Computed values

Compound & Space group & System & Functional & Remark & Result & experimental value \\
\hline
MoNiAl$_{2}$ & Fm$\bar{3}$m & - & DFT-PBEsol & - & density of states within about 0.2 eV of the Fermi energy 0.857 states/eV per atom; average Fermi velocity 4.004 10⁵ m/s; unscreened plasma energy averaged over polarisation directions 5.625 eV; mean ρ$_{0}$ × λ over crystal directions 6.973 10⁻¹⁶ Ω m² & - \\
Mg$_{4}$Sc$_{4}$ZnNi & Cmmm & - & DFT (r2SCAN) & - & density of states within about 0.2 eV of the Fermi energy 0.676 states/eV per atom & - \\
TiCoPtGa & I$\bar{4}$m2 & - & DFT (LDA) & - & density of states within about 0.2 eV of the Fermi energy 0.448 states/eV per atom; average Fermi velocity 2.204 10⁵ m/s & - \\
In$_{3}$NSb$_{2}$ & P3m1 & - & DFT (r2SCAN) & - & density of states within about 0.2 eV of the Fermi energy 0.213 states/eV per atom & - \\
HfInZn & P4/nmm & - & DFT-PBEsol & - & density of states within about 0.2 eV of the Fermi energy 0.563 states/eV per atom; unscreened plasma energy averaged over polarisation directions 4.372 eV; intraband plasma frequency ω$_{p}$ (E ∥ ab) 4.639 eV; bare c-axis plasma frequency ω$_{p}$,c 3.782 eV; mean ρ$_{0}$ × λ over crystal directions 14.80 10⁻¹⁶ Ω m²; ab-plane ρ × λ 13.48 10⁻¹⁶ Ω m² & - \\
Sc$_{2}$RhPd & P4/mmm & - & DFT-PBEsol & - & density of states within about 0.2 eV of the Fermi energy 0.556 states/eV per atom; average Fermi velocity 5.071 10⁵ m/s; Hill-averaged shear modulus G$_{H}$ 42.99 GPa; Young's modulus E in the Hill approximation 116.8 GPa; elastic tensor component C$_{11}$ 181.2 GPa; elastic tensor component C$_{12}$ 109.2 GPa & - \\
Rh$_{2}$CuPb & Fm$\bar{3}$m & - & rMS-RPBEl & - & density of states within about 0.2 eV of the Fermi energy 0.414 states/eV per atom; average Fermi velocity 5.018 10⁵ m/s & - \\
InAl$_{3}$N$_{2}$As$_{2}$ & P3m1 & - & SCAN & - & density of states within about 0.2 eV of the Fermi energy 0.075 states/eV per atom & - \\
Mn3Mo & Immm & - & OFR2 & - & density of states within about 0.2 eV of the Fermi energy 0.991 states/eV per atom; average Fermi velocity 2.931 10⁵ m/s; spin polarization P close to the Fermi level 36.64 %; largest on-site spin moment 1.875 μB & - \\
WNbO$_{4}$ & Imm2 & - & hybrid DFT (HSE06) & - & density of states within about 0.2 eV of the Fermi energy 0.190 states/eV per atom & - \\
InB$_{3}$Sb$_{2}$As$_{2}$ & Amm2 & -4.5% equibiaxial strain in (001), other strain components zero & hybrid DFT (HSE06) & - & density of states within about 0.2 eV of the Fermi energy 0.150 states/eV per atom; E(ε) − E(0) 55.30 meV atom⁻¹; average in-plane stress (tensile positive) -11.33 GPa & - \\
YHfGe & P4/nmm & - & vdW-DF3-opt2 & - & density of states within about 0.2 eV of the Fermi energy 0.803 states/eV per atom & - \\
Pd$_{3}$CuGa$_{2}$ & P4/mmm & - & HSE12s & - & density of states within about 0.2 eV of the Fermi energy 0.308 states/eV per atom & - \\
Ni3C & R-3c & +1.2% biaxial strain in the (0001) plane & DFT-PBEsol & - & density of states within about 0.2 eV of the Fermi energy 0.649 states/eV per atom; E(ε) − E(0) 2.441 meV atom⁻¹; average in-plane stress (tensile positive) 3.425 GPa & - \\
NaBaTa$_{2}$O$_{6}$ & P4/mmm & - & DFT (r2SCAN) & - & density of states within about 0.2 eV of the Fermi energy 0.170 states/eV per atom & - \\
Ti$_{2}$Pt$_{2}$NiCuAl$_{2}$ & P$\bar{4}$m2 & -3% [001] uniaxial strain, lateral dimensions fixed & SG4 & - & density of states within about 0.2 eV of the Fermi energy 0.615 states/eV per atom; E(ε) − E(0) 8.517 meV atom⁻¹; applied uniaxial stress (σ > 0 for tension) -6.564 GPa & - \\
TaMoCo6 & P4/mmm & - & vdW-DF3-opt2 & - & density of states within about 0.2 eV of the Fermi energy 0.922 states/eV per atom & - \\
In$_{2}$GaNSb$_{2}$ & P3m1 & +3% equibiaxial strain in (11$\bar{2}$0), other strain components zero & hybrid DFT (HSE06) & - & density of states within about 0.2 eV of the Fermi energy 0.133 states/eV per atom & - \\
Ti$_{2}$N$_{2}$Se & P$\bar{3}$m1 & - & DFT (r2SCAN) & - & density of states within about 0.2 eV of the Fermi energy 0.122 states/eV per atom & - \\
V$_{3}$B$_{4}$ & Immm & +2% [100] uniaxial strain & SOGGA11 & - & density of states within about 0.2 eV of the Fermi energy 0.473 states/eV per atom; E(ε) − E(0) 5.521 meV atom⁻¹; applied uniaxial stress (σ > 0 for tension) 10.08 GPa & - \\
La$_{2}$Pt$_{2}$SbP & P3m1 & - & TM & - & density of states within about 0.2 eV of the Fermi energy 0.440 states/eV per atom & - \\
Zr$_{6}$NiGa$_{2}$ & P$\bar{6}$2m & at 6 GPa & DFT (r2SCAN) & - & density of states within about 0.2 eV of the Fermi energy 1.033 states/eV per atom & - \\
C40 TaSi2 & P6222 & at 10 GPa & hybrid DFT (HSE06) & - & density of states within about 0.2 eV of the Fermi energy 0.253 states/eV per atom & - \\
Ta$_{2}$Ti$_{2}$MoP$_{5}$ & P$\bar{6}$m2 & - & AM05 & - & density of states within about 0.2 eV of the Fermi energy 0.742 states/eV per atom; spin polarization P close to the Fermi level -6.70 %; largest on-site spin moment 0.078 μB & - \\
L21 MnPd$_{2}$In & - & - & DFT (LDA) & - & density of states within about 0.2 eV of the Fermi energy 0.489 states/eV per atom; average Fermi velocity 6.498 10⁵ m/s; spin polarization P close to the Fermi level -24.57 %; largest on-site spin moment 3.793 μB & ordered moment 4.3 μB (cubic, for Mn, 4.2 K) \\
Mn4Fe2GeSi & P-4m2 & - & DFT (r2SCAN) & doubtful & density of states within about 0.2 eV of the Fermi energy 0.437 states/eV per atom; spin polarization P close to the Fermi level 79.01 %; largest on-site spin moment 3.260 μB & - \\
Heusler ZrAu$_{2}$In & - & - & hybrid DFT (HSE06) & - & density of states within about 0.2 eV of the Fermi energy 0.278 states/eV per atom & - \\
CoPd2Si6 & P-3m1 & on the lattice of CoNi2Si6 & TM & - & density of states within about 0.2 eV of the Fermi energy 0.139 states/eV per atom & - \\
CaMgAuAl & Cmc21 & - & HSEsol & - & density of states within about 0.2 eV of the Fermi energy 0.376 states/eV per atom & - \\
ZrAs & P6$_{3}$/mmc & NiAs-type before relaxation & hybrid DFT (HSE06) & - & density of states within about 0.2 eV of the Fermi energy 0.470 states/eV per atom; average Fermi velocity 4.812 10⁵ m/s & - \\
B2 IrAl & - & - & hybrid DFT (HSE06) & - & density of states within about 0.2 eV of the Fermi energy 0.143 states/eV per atom & - \\
PtSi & C2/m & - & DFT-PBEsol & - & density of states within about 0.2 eV of the Fermi energy 0.295 states/eV per atom; average Fermi velocity 10.71 10⁵ m/s; unscreened plasma energy averaged over polarisation directions 7.766 eV; mean ρ$_{0}$ × λ over crystal directions 9.323 10⁻¹⁶ Ω m² & PtSi (Pnma): plasma energy 3.69 eV (film, IR ellipsometry) \\